{"compound": "cubic TaSi₂ (tantalum silicide)", "space_group": "Fm-3m, #225", "method": "PW91", "remark": "doubtful: it includes the strain energy of another functional's geometry", "enthalpy of formation [eV/atom]": 0.44, "measured": "TaSi2 (P6222): formation enthalpy -0.404 eV/atom (298 K)"}
{"compound": "hexagonal PtVSi (platinum vanadium silicide)", "space_group": "P6₃/mmc, #194", "method": "PBEsol", "density of states within about 0.2 eV of the Fermi energy [states/eV per atom]": 0.948, "DOS spin polarization near E_F [%]": 8.22, "largest local magnetic moment (spin contribution) [μ_B]": 0.351}
{"compound": "HfSn2S5Se", "system": "sheet, -1.5% biaxial strain in its plane", "method": "optB88-vdW", "remark": "doubtful", "EA [eV]": 5.94}
{"compound": "SiSn", "space_group": "P63mc", "method": "PBEsol", "remark": "doubtful: the gap is so narrow that the bands may be crossed or inverted", "theoretical band gap E_g [eV]": 0.04}
{"compound": "SrCuP", "space_group": "P63/mmc", "method": "vdW-DF2", "volume per atom [Å^3/atom]": 22.6}
{"compound": "rhombohedral In₃AlP₄ (indium aluminum phosphide)", "space_group": "R3m, #160", "system": "+1% (0001) biaxial strain", "method": "PBE+D4", "theoretical band gap E_g [eV]": 1.02, "measured": "In3AlP4 (alloy, P63mc): band gap 2.05 eV (nanostructure, 300 K, cathodoluminescence)"}
{"compound": "cubic intermetallic Pt₃Al₇", "space_group": "Im-3m, #229", "system": "-3% (110) biaxial strain", "method": "MEAM (force field)", "remark": "doubtful: the cells may differ in a second way, such as a distortion that only some of them made, so their differences needn't come from the stated change", "strain energy [meV atom⁻¹]": -100.4, "mean in-plane normal stress in the tension-positive convention [GPa]": 0.360}
{"compound": "tetragonal BaPbGe₂O₆", "space_group": "P4/mmm, #123", "method": "MACE-MPA-0 (machine-learned potential)", "bulk modulus [GPa]": 162}